Simulation summary

formula & space group & case & functional & orientation-averaged phonon thermal conductivity at 300 K [W m-1 K-1] & κ$_{lat}$ ⊥ c at 300 K [W m-1 K-1] & κ$_{ph}$ ∥ c at 300 K [W m-1 K-1] & Tr(κ$_{L}$)/3 at 300 K with zero isotopic mass variance [W m-1 K-1] & experiment \\
\hline
trigonal CdZn$_{3}$Se$_{4}$ & P3m1, #156 & - & PET-MAD-S 1.6 (machine-learned potential) & 7.058 & 7.981 & 5.213 & 7.330 & - \\
β-GaS & P63/mmc & +1.5% uniaxial strain along [0001] & PET-MAD-S 1.6+D3(BJ) (machine-learned potential) & 25.82 & 37.92 & 1.631 & 27.82 & unstrained GaS (P63/mmc): thermal conductivity = 10 W/(m K) (single crystal, in the basal plane, 295 K, steady-state heat flow) \\
β-GaSe & P63/mmc & at 0.5 GPa & r2SCAN+D3(BJ) & 19.02 & 27.23 & 2.604 & 20.12 & GaSe (P-6m2) at ambient pressure: thermal conductivity = 2 W/(m K) (single crystal, along c, 300 K, read from curves of Guseinov & Rasulov 1966); GaSe (phase not stated) at ambient pressure: thermal conductivity = 9 W/(m K) (in the basal plane) \\
tetragonal CSi$_{11}$ & P$\bar{4}$m2, #115 & - & PET-OMat-S (machine-learned potential) & 36.43 & 38.55 & 32.19 & 37.42 & - \\